First-principles data

crystal, space group, case, functional, calculated band-gap energy [eV], experimental value
CdCl2, R-3m, [1-100]–[0001] shear strain: +3%, HSE06@PBE, 4.72, "unstrained CdCl2 (R-3m): band gap = 6.4 eV (single crystal, near-normal-incidence reflectance)"